At the GGA-PBEsol level, hexagonal yttrium manganese hafnium germanide (YMn₃Hf₃Ge₆) in P6mm shows a density of 9.191 g/cm³, a mean distance to the nearest neighbour of 2.569 Å, a lattice constant a of 5.522 Å, a lattice constant c of 8.382 Å and a mean distance from the Hf site to its 10 nearest neighbours of 2.801 Å.
According to PET-MAD-S 1.6 (machine-learned potential), ZrTiGe2 in Amm2 (+1% biaxial strain in the (001) plane) has an energy relative to the unstrained cell of 2.487 meV/atom and a mean in-plane stress, positive in tension of 2.244 GPa.
According to vdW-DF-C09, cubic intermetallic Au₃Cd in Pm3̄m has a lowest optical phonon at the zone centre (negative if imaginary) of 89.72 cm⁻¹.
According to rigid-ion Morse (force field), orthorhombic magnesium aluminate in Imma (+1.2% equibiaxial strain in (010)) has a volume of 9.3 Å³ per atom. As measured, unstrained MgAl2O4 (Fd-3m) has a volume of 9.45 Å³/atom (diffraction).
According to GGA-PBEsol, hexagonal NbSSe in P6̄m2 (+3% strain along [0001], no Poisson relaxation) (remark: doubtful) has a density of states within about 0.4 eV of the Fermi level of 0.696 states/eV per atom.
According to vdW-DF, BAs in P63/mmc (+1.5% uniaxial strain along [11-20]) has a lowest optical phonon at the zone centre (negative if imaginary) of 23.27 cm⁻¹.
At the LDA level, SbBN2 in P-3m1 (+4.5% uniaxial strain along [0001], other dimensions held) (remark: doubtful) shows an electron effective mass of 0.55 electron masses.
At the GGA-PBE level, fcc aluminum shows a density of states within about 0.2 eV of the Fermi level of 0.388 states/eV per atom, a mean Fermi velocity of 14.99 10⁵ m/s, a shear modulus (Hill average) of 32.28 GPa, a Young's modulus (Hill average) of 85.18 GPa, an elastic constant C11 of 115.2 GPa and an elastic constant C12 of 60.22 GPa. In the lab, it shows a shear modulus of 26 GPa (bulk), a Young's modulus of 69 GPa (bulk), a C11 of 108 GPa (fcc) and a C12 of 62.2 GPa (fcc, single crystal, 298 K).